Computed values

crystal  space group  case  measured  functional  remark  result
TiWSi4  Amm2  -  -  SevenNet-0 (machine-learned potential)  without LO-TO splitting  highest Γ-point phonon frequency 354 1/cm
simple cubic tin  -  -  -  SCAN  doubtful  DOS within ~0.2 eV of E_F 0.552 states/eV per atom
FePd3  P4/mmm  cell parameters taken from FeCo3  -  GGA-PBEsol  -  mean NN distance 2.404 angstrom; average Pd-site bond length (12 nearest neighbors) 2.482 angstrom
ordered Mg0.75Zn0.25O  Pmmm  -  -  GGA-PBEsol  without LO-TO splitting  highest Γ-point phonon frequency 565 1/cm
GeSi2N4  Pm  at 15 GPa  -  GFN1-xTB (tight binding)  -  atomic volume 10.7 A^3/atom
SnSSe  P2/m  -  -  optB88-vdW  -  heat of formation -0.50 eV/atom
orthorhombic β-lithium aluminate  -  -  LiAlO2 (phase not stated): formation enthalpy -284.5 kcal/mol  DFT-LDA  doubtful: it includes the strain energy of another functional's geometry  heat of formation -2.99 eV/atom
Cs2NiO2  I4/mmm  -  -  LAK  -  magnetization M 0.39 μB per atom
Ca2CrP2O9  P21/m  -  -  PBE+U  -  a-axis length 7.895 angstrom; b-axis lattice constant 5.709 angstrom; length of lattice vector c 8.347 angstrom; β angle of the conventional unit cell 113.8 °
rock-salt tin telluride  Fm-3m  -  bulk modulus 45.7 GPa (cubic, single crystal, 80 K, from single-crystal elastic constants)  DFT-LDA  -  incompressibility 51 GPa
Mn3CuAu2Sn2  Amm2  -  -  vdW-DF-C09  -  atomic volume 16.1 A^3/atom
tantalum disulfide (TaS2)  -  free-standing 2D crystal  -  MS2  -  work function Φ 6.05 eV
ScGe2SbS5  P3m1  -  -  DFT-LDA  -  electron effective mass m* 0.74 mₑ
ZrGe2SiO8  C2/m  -  -  rigid-ion Morse (force field)  -  atomic volume 9.9 A^3/atom
Zr3CN  R3m  -  -  SCAN  -  DOS within ~0.2 eV of E_F 0.646 states/eV per atom
Ga3Y2Sb5  Imm2  -  -  vdW-DF-C09  doubtful: it includes the strain energy of another functional's geometry  heat of formation -0.22 eV/atom
Ir5Sn7  I4mm  -  -  WC  doubtful  DOS within ~0.4 eV of E_F 0.367 states/eV per atom
LiNbMoO6  R3  -  -  GGA-PBE  -  heat of formation -2.31 eV/atom
MgCdTe2  I-42d  +3% uniaxial strain along [001], other dimensions held  -  GGA-PBEsol  -  mean NN distance 2.822 angstrom; shortest Te nearest-neighbour distance 2.816 angstrom; d_max from Te to its first coordination shell 2.838 angstrom
FePtGe2  P21  -  -  r²SCAN  -  largest atomic spin magnetic moment 2.379 μB
tausonite (strontium titanate)  -  -  volume 11.91 Å³/atom (diffraction)  GGA-PBEsol  -  atomic volume 11.8 A^3/atom
half-Heusler lithium zinc phosphide  -  (001) in-plane biaxial strain of -2%  unstrained LiZnP (F-43m): volume 16.08 Å³/atom (diffraction)  GGA-PBE  -  atomic volume 15.3 A^3/atom
L12 trinickel silicide  -  -  -  GGA-PBEsol  -  atomic volume 10.4 A^3/atom
ZrNb7N8  C2/m  -  -  PET-OMAD-S (machine-learned potential)  without LO-TO splitting  highest Γ-point phonon frequency 608 1/cm
TaNbO5  Pmc21  -4.5% axial strain along [100] at fixed cross-section  -  GGA-PBE  -  calculated E_g 1.75 eV
TiSi2-type RuAl2  -  -1% uniaxial strain parallel to [100]  -  PET-MAD-S 1.6 (machine-learned potential)  -  atomic volume 13.7 A^3/atom
PtGeNi2Si4  P2/m  -  -  GGA-PBE  -  heat of formation -0.26 eV/atom
LiSnN  P63mc  -  -  r²SCAN  -  density 5.112 g/cm3; mean NN distance 2.199 angstrom; a-axis length 3.245 angstrom; length of lattice vector c 9.949 angstrom; average Li-site bond length (3 nearest neighbors) 2.199 angstrom
MgPt3N3F3  Pm  -2% biaxial strain in the (001) plane  -  PET-MAD-S 1.6 (machine-learned potential)  -  atomic volume 13.1 A^3/atom
NaAgBr2  P4/mmm  -  -  DFT-LDA  doubtful: it includes the strain energy of another functional's geometry  heat of formation -1.12 eV/atom
Co3InN  Pm-3m  -  -  GGA-PBEsol  -  magnetization M 0.52 μB per atom
ordered In0.5Al0.5N  R3m  -  -  revTPSS  -  directionally averaged hole effective mass (harmonic mean) 0.234 mₑ